PW91 predicts that TlFe3Se3 (space group P6_3/m, no. 176) (remark: doubtful: it includes the strain energy of another functional's geometry) has a ΔHf of -0.28 eV per atom.
HSE06@PBE predicts that TaBiCa2O6 (space group Pmm2, no. 25) has a calculated bandgap of 2.54 eV.
RPBE predicts that Zr2Ag (space group I4/mmm, no. 139) has a mean density of states in a window of roughly ±0.2 eV centred on EF of 0.637 states/eV per atom and an average Fermi velocity of 4.018 10⁵ m/s.
DFT (PBE) predicts that Au3CsO2 (space group P-3m1, no. 164) has a hole effective mass (harmonic mean over directions) of 0.646 m0.
MACE-MPA-0 (machine-learned potential) predicts that NiPt5Ge2Si (space group Pm, no. 6) has an isotropic shear modulus μ (Hill approximation) of 33.45 GPa, an isotropic Young's modulus in the Voigt–Reuss–Hill (VRH) scheme of 94.39 GPa, an isotropic Poisson ratio (VRH) of 0.411, a polycrystalline longitudinal sound velocity of 3.847 km/s, a polycrystalline transverse sound velocity of 1.497 km/s and a Debye temperature ΘD from the average sound velocity of 205.2 K.
PET-OMat-S (machine-learned potential) gives CuPtIr (space group P3m1, no. 156) an incompressibility of 233 GPa.
DFT (PBEsol) predicts that MgZn3O4 (space group Amm2) (-2% uniaxial strain along [100]) has a conduction-band effective mass of 0.22 m0.
Tersoff (force field) predicts that ZnO (+1% uniaxial strain along [1-100]) has a total energy per atom referenced to zero strain of 0.461 meV per atom and a uniaxial stress (tension positive) of 1.202 GPa.
DFT (PBEsol) gives Mg3Ag2LiY3 (space group Amm2, no. 38) a ΔHf of -0.08 eV per atom.
SevenNet-l3i5 (machine-learned potential) gives ordered HgGa0.5Al0.5O2 (space group P-3m1, no. 164) a V/N of 13.1 Å3/atom.
DFT (PBEsol) predicts that Hf3GeO8 (space group Cmmm, no. 65) has a D_calc of 9.961 g/cm^3, an average nearest-neighbor distance ⟨dNN⟩ of 2.124 Å, a cell parameter a of 7.061 Å, a unit cell dimension b of 9.944 Å, a unit cell dimension c of 3.495 Å and a Ge-site bond length averaged over the 8 nearest neighbours of 2.108 Å.
r2SCAN meta-GGA gives ordered InTe0.5Se0.25S0.25 (space group P3m1, no. 156) (-1.5% biaxial strain in the (0001) plane) a conduction-band effective mass of 0.11 m0.
WC predicts that Ta (space group Fm-3m) has a V/N of 18.3 Å3/atom. As measured, Ta (P-421m) has a volume of 18.34 Å³/atom (diffraction).
WC predicts that WTaO4 (space group Cmmm, no. 65) has a mean density of states in a window of roughly ±0.2 eV centred on EF of 0.443 states/eV per atom.
DFT (PBEsol) predicts that Cu3Ru2 (space group R-3m, no. 166) (-1% biaxial strain in the (0001) plane) has a V/N of 12.3 Å3/atom.
DFT (PBE) gives SnSi3Ge4 (space group R3m) a V/N of 23.8 Å3/atom.